DFT results

Task: estimate the PET-OMat-S (machine-learned potential) result for WMo₃N₄ (P2/m) (remark: without LO-TO splitting).
Answer: highest phonon wavenumber at q = 0 (without LO–TO splitting) 603 cm⁻¹

Q: What does DFT-LDA give for NaYAsBr (R3m) (-1% biaxial strain in the (0001) plane)?
A: The a-axis length is 4.082 angstrom, the lattice constant c is 20.79 angstrom, the volumetric mass density is 4.429 g cm⁻³, the mean nearest-neighbour (NN) spacing is 2.830 angstrom, the shortest Y–neighbor distance in the first coordination shell is 2.711 angstrom and the maximum first-shell Y–neighbour separation r_max is 3.038 angstrom.

Task: estimate the DFT (PBEsol) result for TiO2 (P3221) (+0.75% biaxial strain in the (0001) plane).
Answer: out-of-plane strain normal to (0001) -0.999 %

Q: What does PBEsol+D3(BJ) give for Cu₂Se (R-3m)?
A: The V/N is 18.3 Å³/atom.
When Cu2Se (F-43m) is measured, the volume is 16.60 Å³/atom (diffraction).

Q: What does DFT (PBE) give for BaMo₂As₂ (I4/mmm) (remark: doubtful: the cell is unstable against strain in DFT)?
A: The elastic tensor component C11 is 95.82 GPa, the elastic tensor component C12 is 118.9 GPa, the elastic tensor component C13 is 54.51 GPa, the elastic tensor component C33 is 116.1 GPa and the elastic tensor component C44 is 31.43 GPa.

Q: What does DFT (PBE) give for SnO₂ (P4₂/nmc)?
A: The V/N is 12.2 Å³/atom.
In the lab, SnO2 (P42/mnm) shows a volume of 11.91 Å³/atom (diffraction).

Task: estimate the PBE+U result for Li₂V₆TlO₁₂ (P-3).
Answer: V/N 10.7 Å³/atom

Task: estimate the DFT (PBEsol) result for InTl₂GaSe₄ (P2/m) (+1% biaxial strain in the (001) plane).
Answer: elastic strain energy 1.201 meV per atom and half-trace of the in-plane stress tensor (compression negative) 0.877 GPa

Task: estimate the r2SCAN meta-GGA result for SnSiO₄ (Pc) (-1% biaxial strain in the (001) plane).
Answer: elastic strain energy 1.176 meV per atom and half-trace of the in-plane stress tensor (compression negative) -0.758 GPa

Q: What does DFT (PBE) give for CdMnSeTe (P3m1) (on the lattice of CdZnSeTe)?
A: The mean nearest-neighbour (NN) spacing is 2.624 angstrom and the mean distance d_avg of the 4 nearest atoms from the Mn site is 2.638 angstrom.

Task: estimate the MEAM (force field) result for α-Ti (+1% biaxial strain in the (0001) plane, other dimensions held).
Answer: softest optical mode frequency at q = 0 (negative if unstable) 132.4 cm⁻¹

Task: estimate the r2SCAN meta-GGA result for CaSrSn2O6 (P4/mmm).
Answer: Hill-averaged shear modulus G_H 96.79 GPa, Young's modulus (Voigt–Reuss–Hill average) 243.8 GPa, elastic tensor component C11 328.9 GPa, elastic tensor component C12 90.51 GPa and elastic tensor component C13 88.14 GPa

Task: estimate the DFT (PBEsol) result for Mg₂Cu₃O₅ (R3m).
Answer: V/N 11.4 Å³/atom

Q: What does PBEsol0 give for In4Ga2P3Sb3 (Cm) (-0.8% biaxial strain in the (001) plane)?
A: The calculated minimum direct band gap is 1.136 eV.

Task: estimate the mBJ result for CdZn₂S₂Se (P3m1) (-1.2% biaxial strain in the (0001) plane).
Answer: harmonic average of the effective mass of holes over crystal directions 0.556 m₀

Q: What does DFT-LDA give for GaAlP2 (R3m)?
A: The V/N is 19.9 Å³/atom.